Simulation summary

Q: What does MACE-MPA-0 (machine-learned potential) give for Ir3GaC (space group No. 221)?
A: The G_H is 58.06 GPa, the Young's modulus (Voigt–Reuss–Hill average) is 160.4 GPa, the C11 is 378.1 GPa, the C12 is 148.4 GPa, the C44 is 35.39 GPa and the polycrystalline Poisson's ratio ν (Hill average) is 0.381.

Q: What does PET-OMat-S (machine-learned potential) give for Ta2Si5C7 (space group No. 160)?
A: The V/N is 11.6 Å^3/atom.

Q: What does LDA give for Ni5Si (space group No. 189) (at the lattice parameters of Cu5Si)?
A: The DOS within ~0.2 eV of E_F is 1.478 states/eV per atom.

Q: What does HSE06 give for Be6CdHgS8 (space group F-43m)?
A: The V/N is 16.9 Å^3/atom.

Task: estimate the PBEsol result for Ba3Ag2Sb4 (space group No. 12).
Answer: V/N 31.9 Å^3/atom

Task: estimate the r2SCAN result for ZrCo2Al (space group No. 123) (ordered, space group P4/mmm, 33% unlike pairs).
Answer: DOS within ~0.4 eV of E_F 0.735 states/eV per atom and energy relative to the Fm-3m ordering 226.6 meV per atom

Task: estimate the r2SCAN result for In5GaN2As4 (space group No. 8) ((010)-plane biaxial strain: -1%).
Answer: longest As bond length in the first coordination shell 2.785 angstrom and strain along the (010) plane normal 1.050 %

Task: estimate the OFR2 result for B20 manganese monosilicide ((110)-plane biaxial strain: +1%).
Answer: magnetization M 0.50 μB per atom
In experiments on unstrained MnSi (cubic B20, P213), the saturation moment per atom is 0.2 μB (single crystal, SQUID magnetometry).

Task: estimate the optB88-vdW result for BaSrLa2N2O2 (space group R3m) (R3m order with 30% unlike pairs) (remark: doubtful: it includes the strain energy of another functional's geometry).
Answer: ΔH_f -2.33 eV atom⁻¹

Task: estimate the MGGAC result for AuSn5Sb4 (space group No. 139).
Answer: DOS within ~0.2 eV of E_F 0.468 states/eV per atom

Q: What does PET-OMAD-S (machine-learned potential) give for Na2GaH5 (space group No. 123)?
A: The ΔH_f is -0.03 eV atom⁻¹.

Task: estimate the PET-OMat-S (machine-learned potential) result for FeZn2Al6 (space group P-62m) (-0.5% biaxial strain in the (0001) plane).
Answer: V/N 15.1 Å^3/atom

Task: estimate the vdW-DF result for Au2Pb3 (space group No. 194) ((0001)-plane biaxial strain: -0.5%).
Answer: DOS within ~0.2 eV of E_F 0.538 states/eV per atom, total energy per atom referenced to zero strain -0.113 meV per atom and half-trace of the in-plane stress tensor (compression negative) -0.206 GPa

Q: What does r2SCAN give for TiTaNbMo6 (space group No. 149) ((0001)-plane biaxial strain: -1.5%)?
A: The theoretical band gap is 0.00 eV.

Task: estimate the PBEsol result for Hf2Zr2CrN5 (space group No. 71) (spin-restricted).
Answer: a-axis lattice constant 3.153 angstrom, cell parameter along the b axis 4.471 angstrom, c lattice constant 15.57 angstrom, volumetric mass density 10.01 g/cc and average nearest-neighbour interatomic distance 2.192 angstrom

Task: estimate the r2SCAN+D3(BJ) result for C6H6O4 (space group No. 4) (at 4 GPa).
Answer: a-axis lattice constant 5.176 angstrom, cell parameter along the b axis 6.898 angstrom, c lattice constant 6.945 angstrom, volumetric mass density 1.907 g/cc, average nearest-neighbour interatomic distance 1.160 angstrom and shortest bond length from H to its first coordination sphere 1.073 angstrom
In experiments on C6H6O4 (P21), a = 5.753, b = 7.029, c = 7.815 Å (single crystal, 173 K, single-crystal X-ray diffraction, on the paper's own axes).

Task: estimate the rVV10 result for C12H10Cl2CdN2O4 (space group No. 2).
Answer: ΔH_f -0.48 eV atom⁻¹

Q: What does r2SCAN+D3(BJ)-ATM give for C6H2Br2N2O (space group No. 19)?
A: The reciprocal of the direction-averaged inverse hole effective mass is 5.164 m_0.

Task: estimate the PET-OMat-S (machine-learned potential) result for Al2Ge2Te7 (space group No. 12) (remark: without LO-TO splitting).
Answer: ω_max(Γ) 265 cm-1

Q: What does PBEsol give for MgMnRu2 (space group R-3m)?
A: The magnetization M is 0.00 μB per atom.

Q: What does SCAN+rVV10 give for LaMnAl6 (space group No. 123)?
A: The DOS within ~0.2 eV of E_F is 0.331 states/eV per atom, the spin polarisation of the electronic states near the Fermi level is -27.40 % and the largest atomic spin magnetic moment is 3.041 Bohr magnetons.

Task: estimate the HSE06 result for Sn4SiCGe4 (space group No. 1) (at 3 GPa).
Answer: theoretical direct gap E_g,dir 0.745 eV

Task: estimate the PBEsol result for HfZrSi2 (space group No. 123) (uniaxial strain ∥ [100]: +3%).
Answer: V/N 18.9 Å^3/atom

Task: estimate the PBEsol result for HfCo6Ge6 (space group No. 191) ((10-10)-plane biaxial strain: -0.8%).
Answer: theoretical band gap 0.00 eV

Q: What does mTASK give for Ba2TlNbO6 (space group No. 225)?
A: The CBM effective mass is 0.29 m_0.

Q: What does optB88-vdW give for C7H6FN3O4S2 (space group P1) (-1.2% biaxial strain in the (001) plane) (remark: doubtful)?
A: The CBM effective mass is 6.78 m_0.

Task: estimate the PBEsol result for Pt3Fe4 (space group No. 146).
Answer: shear sound speed (polycrystalline) 2.269 km/s and θ_D from elastic constants 321.1 K

Q: What does rVV10 give for NiTeBr (space group R3m) (on the lattice of RhTeBr) (remark: doubtful)?
A: The magnetization M is 0.18 μB per atom.

Q: What does AK13 give for Al2AgAuO4 (space group No. 187)?
A: The mean clamped-ion dielectric constant is 5.938, the static refractive index n(0) averaged over directions is 2.437 and the extraordinary minus ordinary refractive index is -0.274.

Task: estimate the SevenNet-0+D3(BJ) (machine-learned potential) result for PbP2O6F2 (space group P-3) (remark: doubtful: it relaxed to a cell whose proportions differ from the given one's by over 8%).
Answer: V/N 15.4 Å^3/atom

Q: What does HSE06 give for B2 cesium bromide?
A: The theoretical direct gap E_g,dir is 5.518 eV.
Experimentally, CsBr (Pm-3m) has a band gap of 7.3 eV.

Q: What does SCAN give for ZrTaNi2Au2Al2 (space group P3m1)?
A: The V/N is 15.6 Å^3/atom.